DFT-PBEsol predicts that silicon at the aluminum position (SiAl) in Fe7Al4Ge6 in Im-3m, no. 229 (1 out of 8) has a lattice parameter a of 7.615 Å, an average distance from the dopant site to its 12 nearest neighbors of 2.683 Å and a relative change in volume per atom of -0.444 %.
DFT-r2SCAN gives Ga3Al2N2P3 in Cm a lattice parameter a of 18.62 Å, a lattice parameter b of 3.565 Å, a lattice parameter c of 5.019 Å, a mass per unit volume of 3.972 g/cm3, an average nearest-neighbor distance ⟨d_NN⟩ of 2.076 Å and a conventional-cell β of 105.5 deg.
r²SCAN+D3(BJ) gives bromine at the tellurium position (BrTe) in ZnSb2Te in R3m, no. 160 (1 out of 7) a lattice parameter a of 4.208 Å, a lattice parameter c of 24.45 Å, an average distance from the dopant site to its 3 nearest neighbors of 2.615 Å and a relative change in volume per atom of 0.644 %.
r²SCAN+rVV10 predicts that arsenic at the tellurium position (AsTe) (next to 3 Sc) in Sc2GeSb2Te7 in P-3m1, no. 164 (1 out of 21) has a lattice parameter a of 4.185 Å, a lattice parameter c of 23.78 Å, an average distance from the dopant site to its 3 nearest neighbors of 2.587 Å and a relative change in volume per atom of -2.451 %.
DFT-r2SCAN predicts that Au2Bi3 in P6_3/mmc, no. 194 has a lattice parameter a of 4.844 Å and a lattice parameter c of 13.51 Å.
DFT-r2SCAN predicts that TaWN in P3m1, no. 156 has a lattice parameter a of 3.032 Å and a lattice parameter c of 4.831 Å.
DFT-r2SCAN gives PtSn4 in Ccce, no. 68 a lattice parameter a of 6.481 Å, a lattice parameter b of 11.51 Å, a lattice parameter c of 6.432 Å, a mass per unit volume of 9.272 g/cm3, an average nearest-neighbor distance ⟨d_NN⟩ of 2.799 Å and a mean Pt–neighbor distance (8 nearest neighbors) of 2.809 Å. Measurements on it find a = 6.419 Å (298 K, Bond X-ray diffractometry, on the paper's own axes).
DFT-PBEsol gives gadolinium at the indium position (GdIn) in chalcopyrite CuInS2 in I-42d, no. 122 (1 out of 8) a lattice parameter a of 5.494 Å, a lattice parameter c of 11.12 Å, an average distance from the dopant site to its 4 nearest neighbors of 2.613 Å and a relative change in volume per atom of 1.104 %.